## Ba3ZrHf2O9 (barium zirconium hafnium oxide) (P4/mmm), under biaxial strain of +1% in the (001) plane
GGA-PBEsol results
remark: without LO-TO splitting
highest phonon wavenumber at q = 0 (without LO–TO splitting): 747 1/cm

## CaCuOS (Cmcm)
MACE-MPA-0 (machine-learned potential) results
remark: doubtful: it relaxed to a cell whose proportions differ from the given one's by over 8%; without LO-TO splitting
highest phonon wavenumber at q = 0 (without LO–TO splitting): 511 1/cm

## intermetallic LiNiAl2 (Fm-3m)
LDA results
remark: without LO-TO splitting
highest phonon wavenumber at q = 0 (without LO–TO splitting): 494 1/cm

## Co (Fd-3m)
CHGNet 0.3.0 (machine-learned potential) results
remark: without LO-TO splitting
highest phonon wavenumber at q = 0 (without LO–TO splitting): 464 1/cm

## intermetallic Ag2Ga3 (P-3m1)
MACE-MPA-0 (machine-learned potential) results
remark: without LO-TO splitting
highest phonon wavenumber at q = 0 (without LO–TO splitting): 153 1/cm

## Al4P3As (P-4m2)
AM05 results
remark: without LO-TO splitting
highest phonon wavenumber at q = 0 (without LO–TO splitting): 461 1/cm

## HfO2 (hafnium oxide) (P4_2/nmc)
PET-OMAD-S (machine-learned potential) results
remark: without LO-TO splitting
highest phonon wavenumber at q = 0 (without LO–TO splitting): 655 1/cm
measured: HfO2 (P21/c): highest zone-centre phonon = 773 cm⁻¹ (Raman scattering)

## LiInS2 (Pna21), +0.75% shear strain between [100] and [010]
MACE-MPA-0 (machine-learned potential) results
remark: without LO-TO splitting
highest phonon wavenumber at q = 0 (without LO–TO splitting): 371 1/cm
measured: unstrained LiInS2 (Pna21): highest zone-centre phonon = 400.4 cm⁻¹ (single crystal, polarized infrared reflectivity fit)

## In3GaAs4 (indium gallium arsenide) (R3m), under biaxial strain of -0.8% in the (0001) plane
MACE-MPA-0 (machine-learned potential) results
remark: without LO-TO splitting
highest phonon wavenumber at q = 0 (without LO–TO splitting): 236 1/cm

## WMoS2Se2, two-dimensional (2D) nanosheet
GGA-PBE results
remark: without LO-TO splitting
highest phonon wavenumber at q = 0 (without LO–TO splitting): 421 1/cm

## Hf3Ru3BiAs2 (P3)
MACE-MPA-0 (machine-learned potential) results
remark: without LO-TO splitting
highest phonon wavenumber at q = 0 (without LO–TO splitting): 233 1/cm

## AlNO4 (P3_121)
SevenNet-0 (machine-learned potential) results
remark: without LO-TO splitting
highest phonon wavenumber at q = 0 (without LO–TO splitting): 990 1/cm

## sphalerite ZnTe, ε_biax = +3% in the (001) plane, all other strains zero
bond-order (force field) results
remark: without LO-TO splitting
highest phonon wavenumber at q = 0 (without LO–TO splitting): 226 1/cm
measured: unstrained ZnTe (zinc blende, F-43m): highest zone-centre phonon = 177 cm⁻¹ (single crystal, 300 K, off-resonance Raman)

## Al2PAs (Pmn2_1)
GGA-PBE results
remark: without LO-TO splitting
highest phonon wavenumber at q = 0 (without LO–TO splitting): 420 1/cm

## MoWS4 (molybdenum tungsten sulfide) (P-6m2), ε_biax = +2% in the (0001) plane, all other strains zero
LDA results
remark: without LO-TO splitting
highest phonon wavenumber at q = 0 (without LO–TO splitting): 463 1/cm

## CuAu-ordered Ga2SbAs, under biaxial strain of +0.8% in the (100) plane
GGA-PBEsol results
remark: without LO-TO splitting
highest phonon wavenumber at q = 0 (without LO–TO splitting): 240 1/cm